CuSr2GeSi2 (space group Pmm2); r²SCAN+rVV10; shear modulus μ 47 GPa; Young's modulus 114 GPa
ZnFe4 (space group I4/m); r2SCAN meta-GGA; shear modulus μ 54 GPa; Young's modulus 145 GPa
Co4Zr4Ge7 (space group I4/mmm); DFT (PBEsol); shear modulus μ 106 GPa; Young's modulus 264 GPa
Cu3Ni3Ti2 (space group R32); r2SCAN meta-GGA; shear modulus μ 57 GPa; Young's modulus 155 GPa
InCo (space group P4/nmm); DFT (PBEsol); shear modulus μ 18 GPa; Young's modulus 50 GPa
K2CuTaSe4 (space group Fddd); r²SCAN+rVV10; shear modulus μ 10 GPa; Young's modulus 27 GPa
W5Si3N (space group P6_3/mcm); r2SCAN meta-GGA; shear modulus μ 105 GPa; Young's modulus 279 GPa
Ru5Sc2B4 (space group Pbam); r2SCAN meta-GGA; shear modulus μ 143 GPa; Young's modulus 362 GPa
CuCaAs (space group P6_3/mmc); r2SCAN meta-GGA; shear modulus μ 50 GPa; Young's modulus 121 GPa
AlSiTe (space group R-3m); r²SCAN+rVV10; shear modulus μ 23 GPa; Young's modulus 55 GPa
AlLiS2 (space group I-42d); r2SCAN meta-GGA; shear modulus μ 25 GPa; Young's modulus 63 GPa
CuGdKO3 (space group Immm); r²SCAN+U; shear modulus μ 31 GPa; Young's modulus 84 GPa
D019 AlTi3; r2SCAN meta-GGA; shear modulus μ 65 GPa; Young's modulus 166 GPa [measured: shear modulus 59 GPa, Young's modulus 145 GPa (polycrystal, 298 K, stoichiometric binary)]
CoTe (space group P6_3/mmc); r2SCAN meta-GGA; shear modulus μ 45 GPa; Young's modulus 114 GPa
theta-Al2O3 (space group C2/m); r2SCAN meta-GGA; shear modulus μ 113 GPa; Young's modulus 287 GPa [measured: Al2O3 (phase not stated): shear modulus 154 GPa (296 K, fiber, 20 um diameter), Young's modulus 380 GPa (whisker)]
In2ZnGeN4 (space group I-42m); r2SCAN meta-GGA; shear modulus μ 72 GPa; Young's modulus 187 GPa
Sn2Ni2NbSc (space group R3m); r²SCAN+rVV10; shear modulus μ 80 GPa; Young's modulus 199 GPa
In5Li2 (space group P4/mbm); r2SCAN meta-GGA; shear modulus μ 14 GPa; Young's modulus 37 GPa
Al2SiTe (space group C2/m); r²SCAN+rVV10; shear modulus μ 22 GPa; Young's modulus 54 GPa
TiY4N4 (space group I4/m); r2SCAN meta-GGA; shear modulus μ 92 GPa; Young's modulus 226 GPa
SnPb3Te4 (space group P4/mmm); r²SCAN+rVV10; shear modulus μ 28 GPa; Young's modulus 70 GPa
CdMg2Se3 (space group Cc); r²SCAN+rVV10; shear modulus μ 16 GPa; Young's modulus 44 GPa
VSbO5 (space group C2/c); r²SCAN+U; shear modulus μ 41 GPa; Young's modulus 99 GPa
Zr2MnO6 (space group C2/m); r²SCAN+U; shear modulus μ 111 GPa; Young's modulus 284 GPa
CuSmS2 (space group P2_1/c); r²SCAN+rVV10; shear modulus μ 46 GPa; Young's modulus 117 GPa
FeMnSi (space group P-3m1); r2SCAN meta-GGA; shear modulus μ 81 GPa; Young's modulus 203 GPa
Ba3IrN3 (space group P63/m); r2SCAN meta-GGA; shear modulus μ 30 GPa; Young's modulus 77 GPa
Ni3GeS (space group Pnma); r²SCAN+rVV10; shear modulus μ 37 GPa; Young's modulus 100 GPa
AgOF (space group P-1); r2SCAN meta-GGA; shear modulus μ 5 GPa; Young's modulus 15 GPa
Li2Ca3Zn2P4 (space group P-3m1); r²SCAN+rVV10; shear modulus μ 48 GPa; Young's modulus 116 GPa
AuPtBa6 (space group P-31c); r2SCAN meta-GGA; shear modulus μ 8 GPa; Young's modulus 19 GPa
zircon-type ThSiO4; r2SCAN meta-GGA; shear modulus μ 61 GPa; Young's modulus 164 GPa